Computed values

## Ti₁₀ScAs₁₂ (space group R3m)
r2SCAN results
volume: 18.0 Å³ per atom

## K₂PtF₆ (potassium hexafluoroplatinate) (space group Pnma)
r2SCAN+rVV10 results
volume: 15.9 Å³ per atom
measured: K2PtF6 (P-3m1): volume 14.81 Å³/atom (diffraction)

## LaThTc3Os (space group C2/m)
PBE results
volume: 19.5 Å³ per atom

## PrOsGe (space group P4/nmm)
r2SCAN results
volume: 21.7 Å³ per atom